Computed values

compound, symmetry, system, method, remark, highest Γ-point phonon frequency [cm⁻¹], experimental value
SiGe, "Pmma, No. 51", (001) in-plane biaxial strain of +0.5%, Tersoff (force field), without LO-TO splitting, 507, "Si0.5Ge0.5 (diamond-type random alloy, Fd-3m): highest zone-centre phonon 490 cm⁻¹ (film, 300 K, Raman scattering)"
rutile TiO2, P42/mnm, -, GFN1-xTB (tight binding), without LO-TO splitting, 668, "highest zone-centre phonon 826 cm⁻¹ (rutile, Raman-active B2g mode)"
MnFe2Ni, "P3m1, No. 156", -, MEAM (force field), without LO-TO splitting, 258, -
NbTe2, -, sheet, DFT (PBEsol), without LO-TO splitting, 255, -